Computed values

* corundum-type vanadium sesquioxide: LAK bulk modulus B 210 GPa [measured: bulk modulus = 171 GPa (karelianite, isothermal, pressure derivative assumed 4, high-pressure XRD)]
* o-silicon phosphide, on the r2SCAN+rVV10 structure: r2SCAN0 theoretical Eg (direct) 2.80 eV [measured: band gap = 1.71 eV]
* PtPb in P6_3/mmc: PBE0 lattice parameter a 4.307 angstrom, length of lattice vector c 5.495 angstrom [measured: a = 4.258, c = 5.467 Å (anti-NiAs type, 298 K)]
* manganese phosphorus trisulfide (MnPS3) in C2/m: r²SCAN formation energy -0.67 eV/atom
* KEuSiS4 in P2_1: RPBE formation energy -1.24 eV/atom
* KAg2PS4 in I-42m: rVV10 formation energy -0.52 eV/atom
* Al in Fm-3m: PBE0 elastic constant C33 135 GPa, elastic constant C44 31.2 GPa, elastic constant C66 31.2 GPa [measured: C44 = 28.2 GPa (fcc, 298 K)]
* Cs2AgBiCl6 double perovskite in Fm-3m: GGA-PBEsol formation energy -1.39 eV/atom
* BaEr2ZnO5 in Pnma, on the r2SCAN+D4 structure: r²SCAN (remark: of the electrons alone, at long wavelengths) n 2.05, optical anisotropy Δn 0.0186
* AlOCl in Pmmn: HSE06+D3 formation energy -2.57 eV/atom [measured: formation enthalpy = -794.8 kJ/mol (powder, 298 K, solution calorimetry)]
* D03 Fe3Ga in Fm-3m: revPBE+D3 lattice parameter a 5.687 angstrom [measured: a = 5.812 Å]
* antimonselite (antimony selenide): r2SCAN0 lattice parameter a 12.423 angstrom, b-axis length 3.960 angstrom, length of lattice vector c 11.995 angstrom [measured: a = 11.77, b = 3.962, c = 11.62 Å (diffraction, on the paper's own axes)]
* Mg3Al2Si3O12 in Ia-3d, on the r2SCAN structure: HSE06 with spin-orbit coupling theoretical band gap 7.06 eV [measured: band gap = 8.7 eV (pyrope, 300 K, normal-incidence specular reflectance)]
* titanite-type CaSi2O5 in C2/c: revPBE+D3, Reuss's bound, as under hydrostatic pressure bulk modulus B 162 GPa [measured: bulk modulus = 178.2 GPa (titanite A2/a, isothermal, A2/a phase stable above about 0.2 GPa, K' fixed at 4, high-pressure X-ray diffraction)]
* β-NbPt3: B3LYP lattice parameter a 4.957 angstrom, b-axis length 5.633 angstrom, length of lattice vector c 9.466 angstrom, crystallographic angle β 100.70 degrees [measured: b = 5.537 Å (on the paper's own axes)]
* CaMg2 in P6_3/mmc: GGA-PBE cell volume per atom 28.3 Å^3/atom [measured: volume = 28.74 Å³/atom (293 K, diffraction)]